DFT results

formula & space group & system & functional & remark & result & expt. \\
\hline
Zr$_{3}$PbO$_{8}$ (zirconium lead oxide) & I-42m & neutral Zr vacancy (4-fold site), 24-atom simulation cell & evGW0@r2SCAN & - & theoretical maximum gap around the Fermi energy 1.971 eV; theoretical E$_{gap}$ (HOMO-LUMO) 1.971 eV & - \\
IrPTe & P2$_{1}$/c & (001) surface plane, film thickness 6.0 Å & HSE06 hybrid DFT & - & theoretical band gap 0.00 eV & - \\
Si$_{8}$P$_{7}$N & Cm & - & GGA-PBEsol & - & reflectivity at 589 nm 41.42 %; refractive index at 589 nm 4.201; k (589 nm) 1.278; refractive index at 193 nm 1.396; k (193 nm) 2.627 & - \\
TiNb$_{2}$Ge$_{6}$ (titanium niobium germanide) & C222 & - & BLYP & - & electronic density of states near the Fermi level (within about 0.4 eV) 0.344 states/eV per atom & - \\
Cu4Zn8Sn & C2/m & neutral Sn-on-Cu antisite, 26-atom cell & BEEF-vdW & - & electronic density of states near the Fermi level (within about 0.4 eV) 0.307 states/eV per atom & - \\
intermetallic Pt$_{3}$In$_{2}$ & P6$_{3}$/mmc & - & GGA-PBEsol & - & electronic density of states near the Fermi level (within about 0.4 eV) 0.224 states/eV per atom & - \\
intermetallic Hf$_{2}$IrPd & - & (001) film, around 9 Å in thickness, indices relative to the ordered structure's axes, outermost Ir exchanged for Rh & GGA-PBEsol & - & mean nearest-neighbour distance 2.664 angstrom; distance between the outermost atomic planes 6.630 angstrom; first-neighbor distance from a substitutional site to the film's host atoms 2.625 angstrom & - \\
W5Ir4Ni & P4/mmm & - & GGA-PBEsol & - & electronic density of states near the Fermi level (within about 0.2 eV) 0.556 states/eV per atom; Voigt–Reuss–Hill shear modulus 186.2 GPa; VRH Young's modulus 473.6 GPa; single-crystal elastic constant C11 697.1 GPa; single-crystal elastic constant C12 105.8 GPa; single-crystal elastic constant C13 240.2 GPa & - \\
Ca3RhIn3Ge2 & P-62m & (10-10) surface, 12.7 Å film & r2SCAN meta-GGA & - & mean nearest-neighbour distance 2.868 angstrom; slab thickness between the outermost nuclei 11.51 angstrom; closest atom–atom distance 2.762 angstrom & - \\
intermetallic Mg$_{3}$Ag$_{7}$Ga$_{2}$ & I4/mmm & neutral Mg vacancy (14-fold site), vs. pure elements, 24 atoms/cell & r2SCAN meta-GGA & - & defect formation energy 1.02 eV & - \\
MnTiVSe$_{4}$ (manganese titanium vanadium selenide) & P1 & Zr replacing Ti, substitution level 1/4 & HSE06 hybrid DFT & - & ΔE$_{sub}$ -0.74 eV & - \\
intermetallic MnPdNi$_{4}$ & P4mm & - & GGA-PBEsol & - & total magnetic moment per atom 1.05 Bohr magnetons per atom & - \\
CaBiBS$_{4}$ & P-1 & neutral S vacancy (site 1 of 3), 28-atom simulation cell & HISS+SOC & - & theoretical maximum gap around the Fermi energy 2.235 eV; theoretical E$_{gap}$ (HOMO-LUMO) 2.235 eV & - \\
intermetallic Pt$_{2}$AuZn$_{3}$ & P4/mmm & (110) surface plane, film thickness 4.0 Å & r2SCAN+SOC & doubtful: it includes the strain energy of another functional's geometry & γ$_{surf}$ 1.51 J m⁻² & - \\
MgVO$_{3}$ (magnesium vanadium oxide) & Cmcm & - & HISS & doubtful & theoretical maximum gap around the Fermi energy 5.393 eV & - \\
intermetallic Ir$_{8}$Rh & I4/mmm & (100) surface plane, film thickness 16.2 Å & HSE06 hybrid DFT & - & work function 4.80 eV & - \\
BeZnTe$_{2}$ (beryllium zinc telluride) & Pmc2$_{1}$ & neutral Te vacancy (site 1 of 2), vs. pure elements, 32 atoms/cell & GGA-PBEsol & - & defect formation energy 3.38 eV & - \\
LiRaAgAs$_{2}$ (lithium radium silver arsenide) & I-4m2 & - & r2SCAN+SOC & - & E$_{f}$ -0.76 eV per atom & - \\
TaVCrC$_{2}$ (tantalum vanadium chromium carbide) & R3m & (11-20) surface plane, film thickness 8.9 Å & r2SCAN meta-GGA & - & theoretical band gap 0.00 eV & - \\
SrMgAl$_{3}$Si (strontium magnesium aluminum silicide) & P3m1 & - & HSE06 hybrid DFT & - & theoretical band gap 0.00 eV & - \\
intermetallic Mg$_{2}$TiGa & P4/mmm & - & HSE03 & - & electronic density of states near the Fermi level (within about 0.4 eV) 0.465 states/eV per atom & - \\
Zr$_{5}$Ga$_{3}$O (zirconium gallium oxide) & P6$_{3}$/mcm & Sn replacing Zr (17-fold site), substitution level 1/20 & GGA-PBEsol & - & electronic density of states near the Fermi level (within about 0.4 eV) 0.599 states/eV per atom & - \\
Cs$_{2}$NiCl$_{5}$ (cesium nickel chloride) & I4mm & - & SevenNet-l3i5+D3(BJ) (machine-learned potential) & - & volume per atom 32.7 Å3/atom & - \\
Mo$_{3}$VSe$_{7}$Te & P3m1 & As replacing Se (site 4 of 7), substitution level 1/21 & rVV10 & - & electronic density of states near the Fermi level (within about 0.4 eV) 0.272 states/eV per atom; spin polarization ratio near the Fermi energy 9.81 %; M$_{tot}$ per cell 2.575 μ_B; max. atomic spin moment m$_{s}$ 0.869 μ_B & - \\
HfTiGe$_{4}$ (hafnium titanium germanide) & C2/m & (110) surface plane, film thickness 11.8 Å & HSEsol & doubtful: it includes the strain energy of another functional's geometry & γ$_{surf}$ 1.40 J m⁻² & - \\
intermetallic CoAg$_{3}$Al$_{3}$ & R3m & - & MACE-MPA-0 (machine-learned potential) & without LO-TO splitting & top zone-centre optical mode 255 1/cm & - \\
InMnF$_{3}$ (indium manganese fluoride) & C2/m & (100) surface plane, film thickness 16.2 Å & HSE06 hybrid DFT & not the ground state & total magnetic moment per atom 1.00 Bohr magnetons per atom & - \\
half-Heusler TiPtGe & F-43m & Cr substituting for Ge, 1 in 8 & optB88-vdW & - & ΔE$_{sub}$ 3.16 eV & - \\
GdAlO3 perovskite & Pnma & Cd substituting for Al, 25% Cd & N12-SX & - & theoretical maximum gap around the Fermi energy 5.621 eV; theoretical E$_{gap}$ (HOMO-LUMO) 0.651 eV; M$_{tot}$ per cell 27 μ_B; max. atomic spin moment m$_{s}$ 6.834 μ_B & undoped GdAlO3 (Pnma): optical gap 7.08 eV (host exciton energy) \\
Rb$_{2}$PuO$_{2}$Cl$_{4}$ & C2/m & - & mTASK & doubtful & theoretical maximum gap around the Fermi energy 1.699 eV & - \\
ScInW$_{2}$O$_{8}$ (scandium indium tungsten oxide) & P-3m1 & Mo replacing W, dopant: Mo, 16.7% & HSE06 hybrid DFT & - & theoretical maximum gap around the Fermi energy 4.679 eV; theoretical E$_{gap}$ (HOMO-LUMO) 4.679 eV & - \\
In$_{8}$P$_{7}$N & P3m1 & - & r2SCAN meta-GGA & - & density 4.925 g/cc; mean nearest-neighbour distance 2.431 angstrom; unit cell dimension a 8.177 angstrom; length of lattice vector c 6.692 angstrom; average bond length from N to its 4 closest atoms 2.241 angstrom; average bond length from P to its 4 closest atoms 2.550 angstrom & - \\